First-principles data

La2O3 (No. 62), -1% biaxial strain in the (100) plane by PBE0 -> calculated direct gap Eg,dir 4.783 eV; vs expt.: La2O3 (C-form, Ia-3): optical gap = 5.6 eV (film, onset of strong absorption, UV absorption edge)
ordered Hg0.2Mg0.8S (No. 82), +1.5% uniaxial strain along [110] by DFT (PBEsol) -> calculated direct gap Eg,dir 2.296 eV
SnBr2I2 (No. 15), at 1.5 GPa by HSE06+D3(BJ) -> calculated direct gap Eg,dir 2.880 eV
BaScO6I (No. 149) by hybrid DFT (HSE06) -> calculated direct gap Eg,dir 4.180 eV
Ca2LuAgTe4 (No. 10) by hybrid DFT (HSE06) -> calculated direct gap Eg,dir 1.659 eV
Sc2In2AlN5 (No. 160) by GW (G₀W₀@r2SCAN) -> calculated direct gap Eg,dir 2.679 eV
ordered K0.6Na0.4Br (No. 139), on the lattice of K3In2Br5 by evGW@r2SCAN -> calculated direct gap Eg,dir 7.239 eV
BaCaPb (No. 62), -1.5% biaxial strain in the (100) plane, other dimensions held by hybrid DFT (HSE06) -> calculated direct gap Eg,dir 0.698 eV
CBr2Se4 (No. 33) by DD-r2SCANH -> calculated direct gap Eg,dir 2.948 eV
HfPt2S6 (No. 12) by r2SCAN+D3(BJ) -> calculated direct gap Eg,dir 1.383 eV
C12H18Cd2Cl4N6Se2 (P-1) by B3PW91 -> calculated direct gap Eg,dir 4.062 eV
rhombohedral Bi2Se3, -1.5% uniaxial strain along [1-100] by revM11 -> calculated direct gap Eg,dir 5.396 eV; vs expt.: unstrained Bi2Se3 (tetradymite type, R-3m): band gap = 0.28 eV
Ag2ZnSiS2Se2 (C2) by hybrid DFT (HSE06) -> calculated direct gap Eg,dir 2.015 eV
Zr2TiS4Se2 (P3m1), +1% uniaxial strain along [11-20] by N12-SX -> calculated direct gap Eg,dir 0.751 eV
BaSrNH (No. 8), -2% biaxial strain in the (010) plane by HSE06@PBE -> calculated direct gap Eg,dir 2.871 eV
Cd2SeTe (P-4m2), +1% uniaxial strain along [100] by hybrid DFT (HSE06) -> calculated direct gap Eg,dir 1.027 eV
La2CCl2 (No. 164) by HISS -> calculated direct gap Eg,dir 1.391 eV, harmonic average of the effective mass of holes over crystal directions 2.156 m_e
Tl3Ga3Se4Te2 (Cm) by HSE06+D3(BJ) -> calculated direct gap Eg,dir 0.256 eV
Ba2AlNbO6 (No. 225) by DFT (r2SCAN) -> calculated direct gap Eg,dir 3.513 eV
GeGaF5 (No. 15) by DFT (r2SCAN) -> calculated direct gap Eg,dir 4.739 eV
LiHSe (No. 26) by HSE06@PBE -> calculated direct gap Eg,dir 3.583 eV
KTl3I4 (No. 65) by DFT (r2SCAN) -> calculated direct gap Eg,dir 2.676 eV
Sr3GeO5 (P-43m) by hybrid DFT (HSE06) -> calculated direct gap Eg,dir 3.857 eV
ordered BaSe0.5Te0.5 (No. 129) by PBEsol+D3(BJ) -> calculated direct gap Eg,dir 1.461 eV
C2H8N4O3 (P21/c), at 0.5 GPa by TASK -> calculated direct gap Eg,dir 6.789 eV
SrAg2SnS3Se (No. 1), -0.75% uniaxial strain along [010] by hybrid DFT (HSE06) -> calculated direct gap Eg,dir 1.857 eV, energy difference ΔE with respect to the unstrained lattice 0.152 meV/atom, uniaxial stress (tension positive) -0.214 GPa
C20H14N4 (No. 2) by SCC-DFTB+LJ (tight binding) -> calculated direct gap Eg,dir 2.301 eV
C13H11Br2N2Sb (Cm), +2% biaxial strain in the (001) plane, other dimensions held by DD-r2SCANH -> calculated direct gap Eg,dir 4.359 eV
C18H10Cl2O2S2 (P-1) by GW (G₀W₀@HSE06) -> calculated direct gap Eg,dir 3.356 eV; vs expt.: optical gap = 2.08 eV (295 K, optical spectroscopy)
InGa4PSb4 (No. 82) by SCAN+rVV10 -> calculated direct gap Eg,dir 0.263 eV
CdBe7S5Se3 (P3m1) by hybrid DFT (HSE06) -> calculated direct gap Eg,dir 2.945 eV, harmonic average of the effective mass of holes over crystal directions 0.663 m_e, median of the energy distribution of optical transitions 7.986 eV
Cu2AlGaO4 (No. 187) by DD-r2SCANH -> calculated direct gap Eg,dir 4.321 eV